compound & space group & experiment & functional & average volume per atom [Å3/atom] \\
\hline
C₈H₁₉AlCl₂N₂ & P2₁ & volume = 9.81 Å³/atom (100 K, diffraction) & r²SCAN+rVV10 & 9 \\